Simulation summary

Li$_2$EuYF$_8$ (space group I-4) by r2SCAN -> volume 12.2 Å³/atom
BaInSb (space group Cm) by r2SCAN+rVV10 -> volume 34.8 Å³/atom
C14H15BrO4S (space group P-1) by r2SCAN+rVV10 -> volume 9.9 Å³/atom
La$_5$Ir$_2$Au (space group I4/mcm) by r2SCAN -> volume 28.1 Å³/atom
CuAl2S4 (space group Fd-3m) by r2SCAN -> volume 17.3 Å³/atom
Li2PtCl4 (space group P4/mmm) by r2SCAN -> volume 21.7 Å³/atom
KAu$_3$TiSe$_4$ (space group P-43m) by r2SCAN+rVV10 -> volume 27.3 Å³/atom
CsSrAsS$_4$ (space group P2$_1$/m) by r2SCAN+rVV10 -> volume 29.2 Å³/atom
Sc$_5$CoBi$_2$ (space group Pbam) by r2SCAN -> volume 22.9 Å³/atom
La5CSe4 (space group I4) by r2SCAN+rVV10 -> volume 26.8 Å³/atom
Y$_7$Co$_2$Bi$_2$ (space group Imm2) by r2SCAN -> volume 27.6 Å³/atom
Gd$_2$MgRhO$_6$ (space group P2$_1$/c) by r2SCAN -> volume 11.6 Å³/atom
TlMnGe2Br8 (space group P-1) by r2SCAN+U+rVV10 -> volume 30.5 Å³/atom
InV$_6$Se$_8$ (space group P-1) by r2SCAN -> volume 20.2 Å³/atom
Ti$_6$Au$_2$ON (space group Fm-3m) by r2SCAN -> volume 13.9 Å³/atom
Li$_2$AcNpF$_8$ (space group I-4) by r2SCAN+U -> volume 14.1 Å³/atom
Fr3Fe2Br8 (space group Cm) by r2SCAN+U+rVV10 -> volume 38.5 Å³/atom
Ni$_5$Ir$_2$Ga (space group Fmmm) by r2SCAN -> volume 12.0 Å³/atom
Pd$_8$Au$_2$Te (space group C2/m) by r2SCAN -> volume 15.9 Å³/atom
Pr$_2$Ir$_3$Ge$_5$ (space group Ibam) by r2SCAN -> volume 18.7 Å³/atom
Li$_4$CeY$_3$S$_8$ (space group R-3m) by r2SCAN -> volume 21.0 Å³/atom
magnesium tellurite molybdate (space group P2$_1$2$_1$2) by r2SCAN+rVV10 -> volume 12.9 Å³/atom; vs lab value: volume = 13.12 Å³/atom (296 K, diffraction)
Cs$_4$V$_2$Se$_7$ (space group C2/m) by r2SCAN+rVV10 -> volume 36.6 Å³/atom
Mn$_2$Co$_3$Ga (space group Cmmm) by r2SCAN -> volume 11.8 Å³/atom